Calculated properties

## GaPt$_3$ in Pm$\bar{3}$m, on the lattice of Pt3Sn
PET-MAD-S 1.6 (machine-learned potential) results
lowest optical phonon at the zone centre (negative if imaginary): 50.49 cm⁻¹

## RhMo$_4$ in R$\bar{3}$m
HSE12s results
calculated band gap: 0.00 eV
observed: Mo0.8Rh0.2 (alloy): band gap 0 eV (a metal, no gap)

## W$_3$Mo$_2$V in P4/mmm, on the lattice of VNb2W3
r2SCAN results
density of states within about 0.2 eV of the Fermi level: 0.460 states/eV per atom

## TiNb2Si2 in P4/mbm
r2SCAN results
density: 6.198 g/cm³
mean distance to the nearest neighbour: 2.514 Å
lattice constant a: 6.667 Å
lattice constant c: 3.494 Å
mean distance from the Nb site to its 6 nearest neighbours: 2.638 Å

## Nb3Te in Pm-3n
r2SCAN results
density of states within about 0.2 eV of the Fermi level: 0.522 states/eV per atom
shear modulus (Hill average): 93.65 GPa
Young's modulus (Hill average): 239.2 GPa
elastic constant C11: 326.8 GPa
elastic constant C12: 104.9 GPa
elastic constant C44: 83.63 GPa

## AuLiC$_2$ in P$\bar{6}$m2
r2SCAN results
lattice constant a: 3.785 Å
lattice constant c: 5.201 Å
density: 5.867 g/cm³
mean distance to the nearest neighbour: 1.683 Å

## Na$_3$PS$_4$ in Pmn2$_1$
PBEsol results
lowest optical phonon at the zone centre (negative if imaginary): 28.87 cm⁻¹

## GaHfCo$_2$ in P4/mmm
LAK results
density of states within about 0.2 eV of the Fermi level: 0.555 states/eV per atom
mean Fermi velocity: 3.427 10⁵ m/s

## GaNaAs in C2/m, -2% biaxial strain in the (001) plane
B3LYP results
volume: 23.8 Å³ per atom

## SiGeN$_2$O in P1, +0.75% biaxial strain in the (001) plane
HSE06+BSE results
refractive index at 589 nm with excitons: 2.005

## NbNi6Si in P-6m2
vdW-DF-cx results
remark: doubtful: it includes the strain energy of another functional's geometry
formation energy: -0.32 eV per atom

## AgCuIn2Te4 in I-42m, (001) biaxial strain, ε = -2%
r2SCAN+D3(BJ) results
volume: 31.1 Å³ per atom

## Hf2AlO in P63/mmc, on the lattice of Ti2AlO
PBEsol results
density of states within about 0.2 eV of the Fermi level: 0.432 states/eV per atom

## Ir$_5$Ta$_3$ in Amm2, at 6 GPa
PET-MAD-S 1.6 (machine-learned potential) results
remark: without LO-TO splitting
highest zone-center phonon frequency: 217 cm⁻¹

## A15 V$_3$Ge in Pm$\bar{3}$n, -1.2% uniaxial strain along [110]
HSE06 results
volume: 13.1 Å³ per atom
observed: unstrained V3Ge (Pm-3n): volume 13.65 Å³/atom (diffraction)

## Hf2ZrS3Se3 in P3m1
rVV10 results
bulk modulus: 38 GPa

## AuSrO$_2$ in C2/m
PBEsol results
bulk modulus: 92 GPa

## AuAg$_3$C$_4$N$_4$S$_4$ in Pm
LDA results
calculated band gap: 1.59 eV

## Cd3SnSe4 in I-42m
LDA results
volume: 29.4 Å³ per atom

## stannite-type InMn$_2$CuSe$_4$ in I$\bar{4}$2m, -2.25% biaxial strain in the (001) plane, other dimensions held
r2SCAN results
lowest optical phonon at the zone centre (negative if imaginary): 52.27 cm⁻¹

## AlGaNi in F$\bar{4}$3m
HISS results
volume: 14.7 Å³ per atom

## YAu2AgGa2 in P-3m1
r2SCAN results
lattice constant a: 4.458 Å
lattice constant c: 6.634 Å
density: 10.62 g/cm³
mean distance to the nearest neighbour: 2.728 Å

## Li$_2$Sr$_2$SSeF$_2$ in P4mm
PBEsol results
shear modulus (Hill average): 32.53 GPa
Young's modulus (Hill average): 80.67 GPa
elastic constant C11: 110.5 GPa
elastic constant C12: 18.71 GPa
elastic constant C13: 34.30 GPa

## Ir7Ga in Fm-3m
HSE12 results
calculated band gap: 0.00 eV

## ordered Cs$_3$AuI$_{0.5}$Br$_{1.5}$ in C2
r2SCAN results
lowest optical phonon at the zone centre (negative if imaginary): 28.51 cm⁻¹
mean electronic relative permittivity: 2.813
long-wavelength refractive index (mean over directions): 1.677

## TiW$_2$VSi$_8$ in P4/mmm
r2SCAN results
resistivity at 300 K: 20.0 μΩ cm

## SbLaO3 in R3m
HISS results
highest zone-centre vibration of the computed cell: 746.4 cm⁻¹

## Ga$_3$Pd in Cmcm
PBEsol results
remark: doubtful: it relaxed to a cell whose proportions differ from the given one's by over 8%
calculated band gap: 0.00 eV

## AlLaAg2 in R-3m
PET-OMAD-S (machine-learned potential) results
volume: 22.2 Å³ per atom

## Hg$_4$CdMg$_2$S$_7$ in R3m, +1% biaxial strain in the (0001) plane
r2SCAN results
calculated smallest direct gap: 0.519 eV

## Li2BaGeO4 in I-42m
SevenNet-l3i5 (machine-learned potential) results
lowest optical phonon at the zone centre (negative if imaginary): 126.5 cm⁻¹

## pseudowollastonite-type SrSiO$_3$, -1.6% biaxial strain in the (100) plane
r2SCAN50 results
calculated band gap: 9.72 eV